Crystal, Symmetry, Case, experiment, Theory, Result
Hf2NiCu3AlGa, P3m1, at 2.5 GPa, -, DFT-r2SCAN, lattice parameter a 4.118 angstrom; c lattice constant 15.72 angstrom; ρ 10.11 g/cc; mean nearest-neighbour distance 2.503 angstrom; shortest Hf–neighbor distance in the first coordination shell 2.580 angstrom; maximum first-shell bond length around hafnium 3.155 angstrom
CuC₂N₃ (copper(I) dicyanamide), #63, +2% strain applied along the [001] axis, "CuC2N3 (Cmcm): a = 3.563, b = 6.111, c = 15.259 Å (293 K, powder X-ray diffraction, on the paper's own axes)", HSE06+D3, lattice parameter a 3.570 angstrom; lattice constant b 6.156 angstrom; c lattice constant 15.95 angstrom; ρ 2.456 g/cc; mean nearest-neighbour distance 1.291 angstrom; shortest Cu–neighbor distance in the first coordination shell 1.811 angstrom
PbSn2Se2Te, Cmc21, -, -, DFT-PBEsol, lattice parameter a 18.34 angstrom; lattice constant b 6.209 angstrom; c lattice constant 6.216 angstrom; ρ 6.852 g/cc; mean nearest-neighbour distance 2.931 angstrom
intermetallic Fe₄CoGa₅, #123, "biaxial ε_∥ = +2%, (001) plane", -, DFT-PBEsol, lattice parameter a 2.908 angstrom; c lattice constant 13.93 angstrom; ρ 8.891 g/cc; mean nearest-neighbour distance 2.481 angstrom; shortest Co–neighbor distance in the first coordination shell 2.487 angstrom; maximum first-shell bond length around cobalt 2.487 angstrom
Ga2Te5, I4/m, -, "a = 7.913, c = 6.848 Å (X-ray diffraction), density = 5.85 g/cm³ (tetragonal, single crystal, directly measured density)", DFT-HSE06, lattice parameter a 8.104 angstrom; c lattice constant 6.917 angstrom; ρ 5.684 g/cc; mean nearest-neighbour distance 2.700 angstrom; shortest Ga–neighbor distance in the first coordination shell 2.648 angstrom; maximum first-shell bond length around gallium 2.648 angstrom
Hf3Ga2, P4/mbm, +2% biaxial strain in the (001) plane, -, DFT-r2SCAN, lattice parameter a 7.370 angstrom; c lattice constant 3.530 angstrom; ρ 11.69 g/cc; mean nearest-neighbour distance 2.701 angstrom; shortest Ga–neighbor distance in the first coordination shell 2.557 angstrom; maximum first-shell bond length around gallium 2.924 angstrom
Bi2Te3-type In2Te3, R-3m, at 2 GPa, "In2Te3 (tetradymite type, R-3m): a = 4.27, c = 29.65 Å (high-pressure phase); In2Te3 (α, sphalerite, F-43m) at ambient pressure: density = 5.79 g/cm³", r²SCAN+D3(BJ), lattice parameter a 4.225 angstrom; c lattice constant 28.45 angstrom; ρ 6.935 g/cc; mean nearest-neighbour distance 2.910 angstrom; shortest In–neighbor distance in the first coordination shell 2.862 angstrom; maximum first-shell bond length around indium 3.101 angstrom
intermetallic Sc₄PdPt₂Ga, #166, -0.75% strain applied along the [0001] axis, -, DFT-r2SCAN, lattice parameter a 4.679 angstrom; c lattice constant 22.71 angstrom; ρ 8.632 g/cc; mean nearest-neighbour distance 2.823 angstrom; shortest Sc–neighbor distance in the first coordination shell 2.789 angstrom; maximum first-shell bond length around scandium 3.293 angstrom
SnPdTe₃Se, #156, -, -, DFT-r2SCAN, lattice parameter a 4.082 angstrom; c lattice constant 11.24 angstrom; ρ 7.030 g/cc; mean nearest-neighbour distance 2.804 angstrom; shortest Te–neighbor distance in the first coordination shell 2.692 angstrom; maximum first-shell bond length around tellurium 3.529 angstrom
In6S7, P21/m, +0.75% biaxial strain in the (001) plane, "In6S7 (P21/m): a = 9.09, b = 3.887 Å (crystal structure determination, on the paper's own axes)", DFT-r2SCAN, lattice parameter a 9.238 angstrom; lattice constant b 3.938 angstrom; c lattice constant 17.25 angstrom; ρ 4.944 g/cc; mean nearest-neighbour distance 2.604 angstrom; shortest In–neighbor distance in the first coordination shell 2.527 angstrom
ZnSe (zinc(II) selenide), #160, -, ZnSe (F-43m): density = 5.27 g/cm³ (300 K), DFT-r2SCAN, lattice parameter a 4.003 angstrom; c lattice constant 39.34 angstrom; ρ 5.271 g/cc; mean nearest-neighbour distance 2.453 angstrom
Pb6CdS7, I4/mmm, +1% biaxial strain in the (001) plane, -, DFT-r2SCAN, lattice parameter a 4.243 angstrom; c lattice constant 41.18 angstrom; ρ 7.077 g/cc; mean nearest-neighbour distance 2.768 angstrom; shortest Cd–neighbor distance in the first coordination shell 2.600 angstrom; maximum first-shell bond length around cadmium 3.000 angstrom
Ba₂MnP₂O₈, #12, "biaxial ε_∥ = -0.8%, (001) plane", -, DFT-HSE06, lattice parameter a 12.11 angstrom; lattice constant b 5.250 angstrom; c lattice constant 6.923 angstrom; ρ 4.049 g/cc; mean nearest-neighbour distance 1.747 angstrom; shortest O–neighbor distance in the first coordination shell 1.522 angstrom
intermetallic NiAgGa₄, #123, -3% strain applied along the [001] axis, -, DFT-r2SCAN, lattice parameter a 4.061 angstrom; c lattice constant 6.075 angstrom; ρ 7.384 g/cc; mean nearest-neighbour distance 2.466 angstrom; shortest Ni–neighbor distance in the first coordination shell 2.429 angstrom; maximum first-shell bond length around nickel 2.429 angstrom
PdO₂F₂, #2, "biaxial ε_∥ = +2.4%, (100) plane", -, r²SCAN+D3(BJ), lattice parameter a 4.577 angstrom; lattice constant b 5.531 angstrom; c lattice constant 5.786 angstrom; ρ 4.651 g/cc; mean nearest-neighbour distance 1.715 angstrom; shortest O–neighbor distance in the first coordination shell 1.290 angstrom
HfSn₂S₄Se₂, #12, -, -, HSE06+D3, lattice parameter a 19.16 angstrom; lattice constant b 3.685 angstrom; c lattice constant 6.203 angstrom; ρ 5.327 g/cc; mean nearest-neighbour distance 2.583 angstrom; conventional unit cell angle β 91.42 °
sodium copper nitride (Na₅CuN₂), #139, 4 GPa, -, DFT-r2SCAN, lattice parameter a 6.430 angstrom; c lattice constant 7.993 angstrom; ρ 2.075 g/cc; mean nearest-neighbour distance 2.095 angstrom; shortest Na–neighbor distance in the first coordination shell 2.176 angstrom; maximum first-shell bond length around sodium 2.280 angstrom
tetragonal CHN, I4mm, at 4 GPa, "CHN (phase I (tetragonal, high-temperature), I4mm) at ambient pressure: a = 4.63, c = 4.34 Å (diffraction)", HSE06+D3, lattice parameter a 3.860 angstrom; c lattice constant 4.142 angstrom; ρ 1.455 g/cc; mean nearest-neighbour distance 1.104 angstrom; shortest H–neighbor distance in the first coordination shell 1.082 angstrom; maximum first-shell bond length around hydrogen 1.082 angstrom
bismuth selenide (Bi₃Se₄), #166, "biaxial ε_∥ = -3%, (0001) plane", "unstrained Bi3Se4 (rhombohedral, related to tetradymite, R-3m): a = 4.23, c = 40.5 Å (hexagonal axes, electron diffraction)", r²SCAN+D3(BJ), lattice parameter a 4.192 angstrom; c lattice constant 39.55 angstrom; ρ 7.805 g/cc; mean nearest-neighbour distance 2.885 angstrom; shortest Bi–neighbor distance in the first coordination shell 2.828 angstrom; maximum first-shell bond length around bismuth 3.161 angstrom
intermetallic Mg₂ScNi₉, #166, "biaxial ε_∥ = +2%, (0001) plane", -, DFT-r2SCAN, lattice parameter a 4.829 angstrom; c lattice constant 23.08 angstrom; ρ 6.646 g/cc; mean nearest-neighbour distance 2.478 angstrom; shortest Sc–neighbor distance in the first coordination shell 2.788 angstrom; maximum first-shell bond length around scandium 3.296 angstrom
intermetallic HfCuPb, #62, "biaxial ε_∥ = +2%, (100) plane", -, DFT-r2SCAN, lattice parameter a 6.754 angstrom; lattice constant b 4.080 angstrom; c lattice constant 8.622 angstrom; ρ 12.56 g/cc; mean nearest-neighbour distance 2.708 angstrom; shortest Hf–neighbor distance in the first coordination shell 2.778 angstrom
Hf3TiS4Se4, P-3m1, +1.5% biaxial strain in the (0001) plane, -, r²SCAN+D3(BJ), lattice parameter a 3.689 angstrom; c lattice constant 23.82 angstrom; ρ 6.078 g/cc; mean nearest-neighbour distance 2.583 angstrom; shortest Se–neighbor distance in the first coordination shell 2.581 angstrom; maximum first-shell bond length around selenium 2.650 angstrom
Ta₂O₅ (tantala), #12, -1.2% strain applied along the [100] axis, unstrained Ta2O5 (phase not stated): density = 8.2 g/cm³ (printed as specific gravity), DFT-r2SCAN, lattice parameter a 8.338 angstrom; lattice constant b 6.850 angstrom; c lattice constant 5.432 angstrom; ρ 6.077 g/cc; mean nearest-neighbour distance 1.871 angstrom; shortest Ta–neighbor distance in the first coordination shell 1.846 angstrom
Ta4Re, I4/m, at 10 GPa, -, DFT-r2SCAN, lattice parameter a 7.257 angstrom; c lattice constant 3.158 angstrom; ρ 18.17 g/cc; mean nearest-neighbour distance 2.734 angstrom; shortest Ta–neighbor distance in the first coordination shell 2.734 angstrom; maximum first-shell bond length around tantalum 3.311 angstrom
ordered Ba₃Si₀.₅Ge₀.₅O, #121, -1.5% strain applied along the [110] axis, -, DFT-r2SCAN, lattice parameter a 7.520 angstrom; c lattice constant 10.82 angstrom; ρ 5.193 g/cc; mean nearest-neighbour distance 2.851 angstrom; shortest Ge–neighbor distance in the first coordination shell 3.424 angstrom; maximum first-shell bond length around germanium 3.760 angstrom
Ga₇P₅Sb₂, #160, "biaxial ε_∥ = +1.5%, (101̄0) plane", -, DFT-PBEsol, lattice parameter a 3.965 angstrom; c lattice constant 69.47 angstrom; ρ 4.613 g/cc; mean nearest-neighbour distance 2.405 angstrom; shortest P–neighbor distance in the first coordination shell 2.359 angstrom; maximum first-shell bond length around phosphorus 2.429 angstrom
FePd2Se2, Ibam, -1.6% uniaxial strain along [010], "FePd2Se2 (Ibam): a = 5.96, b = 10.576, c = 5.078 Å (single crystal, 295 K, single-crystal X-ray diffraction, on the paper's own axes)", DFT-PBEsol, lattice parameter a 5.894 angstrom; lattice constant b 10.27 angstrom; c lattice constant 5.027 angstrom; ρ 9.318 g/cc; mean nearest-neighbour distance 2.363 angstrom; shortest Fe–neighbor distance in the first coordination shell 2.285 angstrom
tin antimonide (Sn₃Sb₄), #215, 2 GPa, -, DFT-r2SCAN, lattice parameter a 6.144 angstrom; ρ 6.036 g/cc; mean nearest-neighbour distance 2.833 angstrom; mean Sb-site bond distance (CN = 3) 2.833 angstrom
AgGaP₂Se₆, #163, -, "a = 6.375, c = 13.32 Å (diffraction); AgGaP2Se6 (β, trigonal): density = 5.05 g/cm³ (calculated from lattice parameters, X-ray density)", HSE06+D3, lattice parameter a 6.373 angstrom; c lattice constant 13.62 angstrom; ρ 4.944 g/cc; mean nearest-neighbour distance 2.300 angstrom; shortest Se–neighbor distance in the first coordination shell 2.190 angstrom; maximum first-shell bond length around selenium 2.190 angstrom
intermetallic Cu₃Al, #194, -, -, DFT-r2SCAN, lattice parameter a 5.159 angstrom; c lattice constant 4.188 angstrom; ρ 7.488 g/cc; mean nearest-neighbour distance 2.566 angstrom; shortest Cu–neighbor distance in the first coordination shell 2.563 angstrom; maximum first-shell bond length around copper 2.596 angstrom
intermetallic NbMo₆, #166, -, -, DFT-r2SCAN, lattice parameter a 4.487 angstrom; c lattice constant 19.23 angstrom; ρ 9.935 g/cc; mean nearest-neighbour distance 2.722 angstrom; shortest Nb–neighbor distance in the first coordination shell 2.755 angstrom; maximum first-shell bond length around niobium 2.768 angstrom
RuCoPbO6, P312, -, -, DFT-r2SCAN, lattice parameter a 5.046 angstrom; c lattice constant 4.895 angstrom; ρ 7.127 g/cc; mean nearest-neighbour distance 1.927 angstrom; shortest Ru–neighbor distance in the first coordination shell 1.910 angstrom; maximum first-shell bond length around ruthenium 1.910 angstrom